Computed values

[PBEsol] Al4In3P3As4 (R3m), +1.6% uniaxial strain along [0001], other dimensions held: calculated lowest direct band-gap energy E_dir = 0.674 eV
[GW (G0W0@PBE)] beta-SnSe, +2% biaxial strain in the (010) plane: calculated lowest direct band-gap energy E_dir = 0.692 eV [experimental value: unstrained SnSe (Pnma): smallest direct gap 1.3 eV]
[LDA] rutile GeO2 (P42/mnm), +2.25% biaxial strain in the (001) plane: calculated lowest direct band-gap energy E_dir = 0.985 eV [experimental value: unstrained GeO2 (rutile, P42/mnm): band gap 4.6 eV (single crystal, spectroscopic ellipsometry)]
[HSE06] YLaO3 (P3m1): calculated lowest direct band-gap energy E_dir = 5.940 eV